With DFT (r2SCAN), we obtain for CsLaTe$_{3}$O$_{8}$ [#2] a calculated electronic band gap of 4.0 eV.
With hybrid DFT (HSE06), we obtain for Y$_{6}$IrTe$_{5}$ [#12] a calculated electronic band gap of 0.0 eV.
With DFT (r2SCAN), we obtain for Ge2 Rh4 Tm1 [Pnma, orthorhombic] (remark: 4f levels left out) a calculated electronic band gap of 0.0 eV.
Calculations on Ba$_{2}$SnP$_{2}$ [#14] with hybrid DFT (HSE06) yield a calculated electronic band gap of 0.8 eV.
Calculations on Hf2AlSi [Amm2] with DFT (r2SCAN) yield a calculated electronic band gap of 0.0 eV.
With hybrid DFT (HSE06), we obtain for Ba$_{2}$SnSe$_{2}$S$_{2}$ [#11] a calculated electronic band gap of 2.6 eV.
With hybrid DFT (HSE06), we obtain for Pb10O4(BO3)3I3 [Cc] a calculated electronic band gap of 3.3 eV.
With DFT (r2SCAN), we obtain for Pt$_{3}$CuZn$_{4}$ [#139] a calculated electronic band gap of 0.0 eV.
With hybrid DFT (HSE06), we obtain for BaSn$_{2}$S$_{4}$ [#62] a calculated electronic band gap of 2.0 eV.
Calculations on Sr$_{6}$YAl(BO$_{3}$)$_{6}$ [#148] with hybrid DFT (HSE06) yield a calculated electronic band gap of 6.8 eV.
Calculations on Sr3NiInO6 [P21/c] with r2SCAN+U yield a calculated electronic band gap of 0.9 eV.
Calculations on RbCaMnCl$_{5}$ [#15] with hybrid DFT (HSE06) yield a calculated electronic band gap of 5.7 eV.
Calculations on Mn$_{6}$O$_{5}$F$_{7}$ [#5] with hybrid DFT (HSE06) yield a calculated electronic band gap of 0.0 eV.
Calculations on Cs$_{2}$CaYbBi$_{2}$ [#115] with hybrid DFT (HSE06) yield a calculated electronic band gap of 1.5 eV.
With hybrid DFT (HSE06), we obtain for Ba$_{9}$Ca$_{3}$Mo$_{4}$N$_{16}$ [#4] a calculated electronic band gap of 3.0 eV.
With hybrid DFT (HSE06), we obtain for CsPbPS$_{4}$ [#62] a calculated electronic band gap of 3.2 eV.
Calculations on U$_{3}$Cu$_{3}$Sb$_{4}$ [#220] with hybrid DFT (HSE06) yield a calculated electronic band gap of 0.3 eV.
With hybrid DFT (HSE06), we obtain for BaMgSn [#129] a calculated electronic band gap of 0.0 eV.
Calculations on Ca$_{7}$MnN$_{6}$ [#60] with hybrid DFT (HSE06) yield a calculated electronic band gap of 1.4 eV.
Calculations on paracostibite (CoSbS) with DFT (r2SCAN) yield a calculated electronic band gap of 0.5 eV. As measured, it has an optical gap of 0.62 eV (roughly, below 200 K, by extrapolating the optical absorption edge, on a single crystal).
Calculations on CeYS$_{2}$F$_{2}$ [#99] with hybrid DFT (HSE06) yield a calculated electronic band gap of 1.8 eV.
With hybrid DFT (HSE06), we obtain for C$_{28}$H$_{26}$N$_{4}$S$_{4}$ [#2] a calculated electronic band gap of 1.2 eV.
Calculations on AgSnVO$_{5}$ [#15] with hybrid DFT (HSE06) yield a calculated electronic band gap of 2.8 eV.
Calculations on Ac$_{3}$Ta$_{2}$N$_{5}$S$_{2}$ [#139] with hybrid DFT (HSE06) yield a calculated electronic band gap of 1.1 eV.
With hybrid DFT (HSE06), we obtain for Tl$_{2}$PbNiO$_{6}$ [#5] a calculated electronic band gap of 0.4 eV.
With hybrid DFT (HSE06), we obtain for Pb$_{2}$Ti$_{4}$O$_{9}$F$_{2}$ [#12] a calculated electronic band gap of 3.7 eV. Measurements on Pb2Ti4O9F2 (C2/m) find an optical gap of 3.0 eV (at an unstated temperature, by diffuse reflectance spectroscopy).
Calculations on AgRu(SO$_{4}$)$_{2}$ [#12] with hybrid DFT (HSE06) yield a calculated electronic band gap of 2.4 eV.
Calculations on Mg$_{2}$In$_{3}$CrS$_{8}$ [#166] with hybrid DFT (HSE06) yield a calculated electronic band gap of 2.6 eV.
Calculations on (NO$_{2}$)AsF$_{6}$ [#12] with hybrid DFT (HSE06) yield a calculated electronic band gap of 6.0 eV.
With hybrid DFT (HSE06), we obtain for CdF$_{2}$·2H$_{2}$O [#12] a calculated electronic band gap of 5.9 eV.
With DFT (r2SCAN), we obtain for Ba$_{3}$Mg$_{3}$Al$_{8}$ [#71] a calculated electronic band gap of 0.0 eV.
Calculations on Cs3PaPu2Te6 [C2/m] with r2SCAN+rVV10 yield a calculated electronic band gap of 0.0 eV.